First-principles data

We ran PET-MAD-S 1.6 (machine-learned potential) on RhV$_4$Nb [F$\bar{4}$3m, #216] (uniaxial strain ∥ [001]: +3%) and found that its volume is 14 Å³/atom. We ran MACE-MPA-0 (machine-learned potential) on chalcopyrite cadmium germanium diarsenide (pressure: 2 GPa) and found that its volume is 25 Å³/atom. When InTe$_2$ [C2/m, #12] is calculated with vdW-DF2 (remark: doubtful: this method may have relaxed the cell to another structure than the given one), the volume is 38 Å³/atom. When SnCd4Se4Te [R3m] is calculated with DFT (PBEsol), the volume is 24 Å³/atom. When Co$_3$WSi$_5$ [I$\bar{4}$m2, #119] ((001) plane strained biaxially by +0.8%) is calculated with GFN1-xTB (tight binding), the volume is 14 Å³/atom. We ran DFT (PBEsol) on Tl$_3$Fe [P4$_2$/mnm, #136] and found that its volume is 23 Å³/atom. We ran SevenNet-0 (machine-learned potential) on SnCu$_2$SiH$_{12}$ [P$\bar{1}$, #2] and found that its volume is 9 Å³/atom. When C4H12Br6O4Ta2 [P-1] is calculated with r2SCAN+D3(BJ), the volume is 15 Å³/atom. Measurements on it find a volume of 14.38 Å³/atom (100 K, diffraction). When BaSeP2O8 [C2/m] (-3% biaxial strain in the (001) plane) is calculated with r2SCAN meta-GGA, the volume is 13 Å³/atom. When SnAgRhTi [F$\bar{4}$3m, #216] is calculated with HSE06 hybrid DFT, the volume is 17 Å³/atom. When V$_5$TaC$_4$ [P4/m, #83] is calculated with SevenNet-l3i5 (machine-learned potential), the volume is 10 Å³/atom. We ran DFT (PBEsol) on Y3Si5N9O [Pbcm] and found that its volume is 12 Å³/atom. In experiments on it, the volume is 11.82 Å³/atom (150 K, diffraction). When Sc$_2$YS$_3$ [P$\bar{3}$m1, #164] is calculated with DFT (PBEsol), the volume is 18 Å³/atom. We ran HSE06 hybrid DFT on BiIrTi$_6$ [Pm$\bar{3}$, #200] and found that its volume is 17 Å³/atom. We ran DFT-LDA on Pd$_6$MnSc [P4/mmm, #123] and found that its volume is 14 Å³/atom. We ran DFT (PBEsol) on La$_4$Ac$_2$O$_8$IBr [I4/mmm, #139] and found that its volume is 21 Å³/atom.